BaSrZr2O6 (Cmcm) by MACE-MPA-0 (machine-learned potential) → mean atomic volume 14.9 A^3/atom
Be3CdSe2Te2 (Pm) by PET-OMAD-S (machine-learned potential) → mean atomic volume 22.2 A^3/atom
ScB2N3 (R32) by rVV10 → mean atomic volume 11.6 A^3/atom
α-Ti (P63/mmc) by PBE → mean atomic volume 17.3 A^3/atom; vs experiment: volume = 17.66 Å³/atom (diffraction)
ScBr2 (Fm-3m) by rev-vdW-DF2 → mean atomic volume 25.7 A^3/atom
PbSnSi (C2/m) by LDA → mean atomic volume 26.1 A^3/atom
GeY2Te4 (I-4m2) by r2SCAN → mean atomic volume 32.5 A^3/atom
Hf2CN (P4/mmm) by PBEsol → mean atomic volume 11.8 A^3/atom
InAuNiZr2 (Cmmm) by PBEsol → mean atomic volume 18.4 A^3/atom
ilmenite zinc metastannate by PBE → mean atomic volume 12.1 A^3/atom
fluorite-type CoSi2 (Fm-3m), at 12 GPa by r2SCAN → mean atomic volume 11.9 A^3/atom; vs experiment: CoSi2 (Fm-3m) at ambient pressure: volume = 12.87 Å³/atom (diffraction)
ZrHf2O6 (P-3m1) by PET-OMAD-S (machine-learned potential) → mean atomic volume 10.7 A^3/atom
BaSrNiWO6 (F-43m), -0.8% uniaxial strain along [001] by r2SCAN → mean atomic volume 12.7 A^3/atom
ordered In0.5Ga0.5Se0.25Te0.75 (Fmm2), biaxial ε_∥ = -1.2%, (001) plane by PET-OMAD-S (machine-learned potential) → mean atomic volume 27.2 A^3/atom
InCuAg2 (P3m1) by PET-MAD-S 1.6 (machine-learned potential) → mean atomic volume 17.7 A^3/atom
CoAuCuIn (F-43m), -2.4% biaxial strain in the (110) plane by LDA → mean atomic volume 13.6 A^3/atom
AlGaZnO4 (R3m) by PET-MAD-S 1.6 (machine-learned potential) → mean atomic volume 10.3 A^3/atom
tetragonal perovskite potassium niobate, uniaxially strained by +1.6% along [100] by PBEsol → mean atomic volume 12.9 A^3/atom; vs experiment: unstrained KNbO3 (P4mm): volume = 12.98 Å³/atom (diffraction)
hexagonal VBaSe3 (P63/mmc), biaxial ε_∥ = -1%, (0001) plane by PET-OMat-S (machine-learned potential) → mean atomic volume 25.3 A^3/atom; vs experiment: unstrained VBaSe3 (P63/mmc): volume = 24.87 Å³/atom (diffraction)
zircon (ZrSiO4), biaxial ε_∥ = +3%, (100) plane by PET-OMAD-S+D3(BJ) (machine-learned potential) → mean atomic volume 11.2 A^3/atom; vs experiment: unstrained ZrSiO4 (I41/amd): volume = 10.95 Å³/atom (diffraction)
Hg3Cd3Se2Te4 (P3m1) by PET-MAD-S 1.6 (machine-learned potential) → mean atomic volume 33.3 A^3/atom
ordered LaScSn0.5Si0.5 (I4mm) by PBE → mean atomic volume 27.8 A^3/atom
Mn2BiI (P3m1) by PBE+U → mean atomic volume 29.5 A^3/atom
InKS2 (R-3m) by SevenNet-l3i5 (machine-learned potential) → mean atomic volume 24.6 A^3/atom; vs experiment: InKS2 (C2/c): volume = 27.91 Å³/atom (diffraction)
Rb2NiTe2 (Immm) by AM05 → mean atomic volume 33.5 A^3/atom
Sn3PbBa2O9 (P4/mmm), under an applied pressure of 5 GPa by r2SCAN → mean atomic volume 13.6 A^3/atom
PdPt3 (Cmmm) by EAM (force field) → mean atomic volume 14.9 A^3/atom
TaO2F (tantalum dioxyfluoride) (P42/mmc) by PBE → mean atomic volume 15.4 A^3/atom
O3-ScNaO2 by rev-vdW-DF2 → mean atomic volume 11.7 A^3/atom; vs experiment: volume = 11.77 Å³/atom (diffraction)
MoCrO6 (Imma), under an applied pressure of 4.5 GPa by rev-vdW-DF2 (remark: doubtful: the cell isn't fully relaxed) → mean atomic volume 13.1 A^3/atom
In3Y3Sc2O12 (R3) by PBEsol → mean atomic volume 13.0 A^3/atom
hcp silver (P63/mmc), biaxial ε_∥ = +1.2%, (10-10) plane by EAM (force field) → mean atomic volume 17.3 A^3/atom; vs experiment: unstrained Ag (P63/mmc): volume = 17.81 Å³/atom (diffraction)